Simulation summary

1. MoN₂Ti (R3̄m): MACE-MPA-0 (machine-learned potential) V/N 10 Å³/atom
2. PtS₄Se₂Sn₂, 2D form, -1.6% equibiaxial in-plane strain: HSE06@PBE calculated lowest direct bandgap 2.329 eV
3. CdMnS2 (P3m1): WC (remark: not the ground state) total magnetic moment per atom 1.2 μB/atom
4. Br₄CaCd (P2/m), ε_[001] = +3%, uniaxial: LDA (VWN) calculated lowest direct bandgap 2.659 eV
5. S₂W, 2D form, uniaxial strain of +2% in the sheet plane, transverse to the shortest primitive vector, no Poisson relaxation: Stillinger-Weber (force field) energy relative to the unstrained structure 4.429 meV per atom, uniaxial stress (tension positive) 2.473 N/m
6. ordered Sc₀.₈Al₀.₂N (Immm), (001) plane strained biaxially by +1.5%: r²SCAN unit-cell edge length a 3.161 Å, lattice constant b 4.526 Å, lattice constant c 15.47 Å, mass density 4.153 g/cm³, mean nearest-neighbor separation 2.187 Å, minimum first-shell distance around Al 2.131 Å
7. 4H-Ge (P6₃/mmc): GFN1-xTB (tight binding) lowest zone-center optical phonon frequency (negative if imaginary) 41.63 cm^-1
8. EuO₃Ti (Pm3̄m), (001) plane strained biaxially by +0.5%: SevenNet-l3i5 (machine-learned potential) V/N 12 Å³/atom; vs observed: unstrained EuO3Ti (Pm-3m): volume 11.91 Å³/atom (diffraction)